DFT results

Measurements on Si0.5Ge0.5 (alloy, amorphous) find an optical gap of 1.43 eV (film, hydrogenated a-Si,Ge:H, about 50 at.% Ge, magnetron sputtered, Tauc plot). Calculations on zinc-blende Si<sub>0.5</sub>Ge<sub>0.5</sub> (+2.25% strain applied along the [110] axis) with HSE06 hybrid DFT yield a calculated band gap of 0.88 eV.

Calculations on β-PbO (space group Pbcm) (-1% biaxial strain in the (100) plane) with DFT-LDA yield a strain energy of 1.356 meV atom⁻¹ and a direction-averaged in-plane stress σ<sub>ip</sub> (positive for tension) of -1.227 GPa.

With TPSS, we obtain for Ca<sub>2</sub>La<sub>4</sub>NOSn<sub>2</sub> (space group I4/mmm, #139) a DOS near E<sub>F</sub> (about ±0.2 eV) of 0.668 states/eV per atom.

Calculations on Ag<sub>2</sub>BiIn (space group Pm, #6) (pressure: 8 GPa) with DFT (PBEsol) yield a unit cell dimension a of 3.353 Å, a b lattice parameter of 4.529 Å, a c-axis lattice parameter of 5.586 Å, a mass density of 11.07 g/cm3, a mean nearest-neighbor separation of 2.837 Å and an average distance from the Ag site to its 9 nearest neighbors of 2.907 Å.

Calculations on Bi<sub>2</sub>Ga<sub>3</sub>P (space group P3m1, #156) with DFT-LDA yield a DOS near E<sub>F</sub> (about ±0.2 eV) of 0.130 states/eV per atom.

With r2SCAN+D3(BJ)-ATM, we obtain for silver cadmium iodide (space group P-42m, #111) a heat of formation of -0.66 eV per atom.

With HSE06 hybrid DFT, we obtain for Nb4Rh4Sn3Sb (space group P-43m) (on the lattice of Nb4Rh4Bi3Sb) a calculated band gap of 0.00 eV.

With LAK, we obtain for NaS<sub>2</sub>Sc (space group R3m, #160) a calculated lowest direct band-gap energy E<sub>dir</sub> of 3.085 eV.

With r2SCAN meta-GGA, we obtain for CuIn2AsSe2 (space group No. 119) (-1.5% biaxial strain in the (001) plane) an out-of-plane strain normal to (001) of 1.882 %.

With DFT (PBEsol), we obtain for CuHfInIr (space group F-43m, #216) a compression modulus of 176 GPa.

With DFT (PBEsol), we obtain for Cd<sub>3</sub>S<sub>3</sub>TeZn (space group Pm, #6) (-0.5% equibiaxial strain in (010)) a volume per atom of 25.3 Å³ per atom.

With PET-OMat-S+D3(BJ) (machine-learned potential), we obtain for ordered Al<sub>0.5</sub>Ga<sub>1.5</sub>S<sub>3</sub> (space group P1, #1) a transverse sound velocity v<sub>t</sub> of the polycrystalline aggregate of 2.893 km/s and a Θ<sub>D</sub> (elastic) of 343.5 K.

Calculations on ordered Hg<sub>0.75</sub>Zn<sub>0.25</sub>Se (space group R3m, #160) (+2% equibiaxial strain in (11-20)) with r2SCAN meta-GGA yield an out-of-plane strain normal to (11-20) of -1.977 %.

Calculations on Ca<sub>2</sub>SSe<sub>2</sub>Sr (space group Immm, #71) with GW (G0W0 from r2SCAN) yield a calculated lowest direct band-gap energy E<sub>dir</sub> of 4.462 eV.

With optB86b-vdW, we obtain for AsGeRu<sub>2</sub>Sr (space group I4mm, #107) a volume per atom of 19.1 Å³ per atom.

With SCAN, we obtain for Ag<sub>2</sub>CoInPd (space group P3m1, #156) a DOS near E<sub>F</sub> (about ±0.2 eV) of 0.468 states/eV per atom, a spin polarization near E<sub>F</sub> of -19.46 % and a highest spin moment of any atom of 2.019 μ_B.

With r2SCAN meta-GGA, we obtain for AlNY<sub>3</sub> (space group Pm-3m, #221) (+0.8% equibiaxial strain in (111)) a volume per atom of 22.0 Å³ per atom.

Calculations on Hf4AgC2S (space group P-6m2) with MACE-MPA-0 (machine-learned potential) yield a compression modulus of 145 GPa.

With DFT (PBEsol), we obtain for AuIn<sub>2</sub>LuO<sub>6</sub> (space group P-1, #2) a minimum optical phonon frequency ω<sub>min</sub> at the Γ point (imaginary modes negative) of 20.64 1/cm, a one-third of the trace of the high-frequency dielectric tensor of 5.934 and a zero-frequency electronic refractive index (directional average) of 2.436.

With DFT (PBEsol), we obtain for GeO<sub>6</sub>Sc<sub>2</sub>Zn (space group R-3, #148) a calculated band gap of 3.61 eV.

Calculations on Mg2ScZn (space group P4mm) with r2SCAN meta-GGA yield a DOS near E<sub>F</sub> (about ±0.2 eV) of 0.721 states/eV per atom, an isotropically averaged Drude plasma energy of 4.797 eV, an ω<sub>p</sub> (basal plane) of 4.927 eV, an intraband plasma energy for polarisation parallel to the c axis of 4.527 eV, an orientationally averaged ρλ figure of merit of 12.46 10⁻¹⁶ Ω m² and an in-plane ρ<sub>0</sub> × λ (⊥ c) of 12.17 10⁻¹⁶ Ω m².

With r2SCAN meta-GGA, we obtain for Ca<sub>2</sub>Cd<sub>2</sub>GeSi (space group Imma, #74) a Si–neighbour distance averaged over the 9 closest atoms of 3.004 Å.

When ScNaTe2 (R-3m) is measured, the band gap is 1.2 eV (powder, optical absorption). Calculations on ScNaTe2 (space group R3m) with r2SCAN meta-GGA yield a calculated band gap of 1.15 eV.

With rVV10, we obtain for sudovikovite (platinum diselenide) (+1.5% strain applied along the [11-20] axis) a minimum optical phonon frequency ω<sub>min</sub> at the Γ point (imaginary modes negative) of 146.3 1/cm.

With DFT (PBEsol), we obtain for KS<sub>2</sub>Y (space group R-3m, #166) (+2% equibiaxial strain in (11-20)) a static relative permittivity of 12.6.

With DFT (PBEsol), we obtain for Cs<sub>2</sub>F<sub>6</sub>KNa<sub>3</sub> (space group C2, #5) an average electron effective mass of 0.51 m_e.

Calculations on Ti3NiRh2 (space group P4/mmm) with r2SCAN meta-GGA yield a volume per atom of 14.3 Å³ per atom.

Calculations on Cd<sub>2</sub>MnS<sub>3</sub> (space group P6<sub>3</sub>mc, #186) with PBEsol+DMFT (remark: not the ground state) yield a maximum dynamically screened moment of a d shell in the paramagnetic state of 4.816 μ_B and a maximum instantaneous local moment of a d shell of 4.835 μ_B.

With HSE06 hybrid DFT, we obtain for ordered In<sub>0.4</sub>Ga<sub>0.6</sub>As (space group I-4m2, #119) a heat of formation of -0.40 eV per atom.

Calculations on ordered In<sub>0.5</sub>Al<sub>0.5</sub>S (space group I4/mcm, #140) with r2SCAN meta-GGA yield a DOS near E<sub>F</sub> (about ±0.2 eV) of 0.036 states/eV per atom.

With HSEsol, we obtain for Al<sub>4</sub>AsBi<sub>2</sub>Sb (space group P2/m, #10) (pressure: 2 GPa) a DOS near E<sub>F</sub> (about ±0.2 eV) of 0.358 states/eV per atom.

With TASK, we obtain for Al<sub>2</sub>AsGa<sub>3</sub>Sb<sub>4</sub> (space group R3m, #160) a calculated band gap of 0.20 eV.